Calculated properties

* Cr3Co2SiN (Fd-3m): DFT-PBEsol average volume per atom 10 Å³ per atom
* CdInPS (Pmn21, no. 31): DFT-HSE06 average volume per atom 26 Å³ per atom
* AgCd4P11 (F-43m, no. 216): DFT-r2SCAN average volume per atom 22 Å³ per atom
* InAlO3 (Pnma, no. 62): DFT-r2SCAN average volume per atom 10 Å³ per atom
* LaNiO2(O2) (P-1, no. 2): r2SCAN+U average volume per atom 13 Å³ per atom
* Co3B (Pnma): DFT-r2SCAN average volume per atom 9 Å³ per atom; vs observed: volume 9.54 Å³/atom (diffraction)
* Sc4Zr2Si6O19N2 (C2/m, no. 12): DFT-r2SCAN average volume per atom 12 Å³ per atom
* LaAlN2 (Pbca, no. 61): DFT-HSE06 average volume per atom 14 Å³ per atom
* Y3InN4 (I4/mmm, no. 139): DFT-r2SCAN average volume per atom 14 Å³ per atom
* Ni3CdZn2Al12 (I4/mcm, no. 140): DFT-r2SCAN average volume per atom 16 Å³ per atom
* MgS2 (Pa-3): r2SCANh average volume per atom 19 Å³ per atom
* distorted rutile MoO2: DFT-r2SCAN average volume per atom 11 Å³ per atom; vs observed: volume 10.96 Å³/atom (diffraction)
* In3Se2 (R-3m, no. 166): r2SCAN+rVV10 average volume per atom 26 Å³ per atom
* cryolite-type Na3CrF6: DFT-HSE06 average volume per atom 12 Å³ per atom; vs observed: volume 12.39 Å³/atom (diffraction)
* SrSiO3 (Pm-3m, no. 221): DFT-r2SCAN average volume per atom 10 Å³ per atom; vs observed: SrSiO3 (C2/c): volume 14.92 Å³/atom (293 K, diffraction)
* SnGeS2 (P21/m, no. 11): r2SCAN+rVV10 average volume per atom 23 Å³ per atom